| crystal | space group | functional | volume per atom [Å³/atom] | measured |
|---|---|---|---|---|
| thallium indium telluride (TlInTe2) | R-3m, no. 166 | r²SCAN | 32.8 | TlInTe2 (I4/mcm): volume 32.28 Å³/atom (diffraction) |
| RbNa2AlH6 | R3 | PBEsol | 12.7 | - |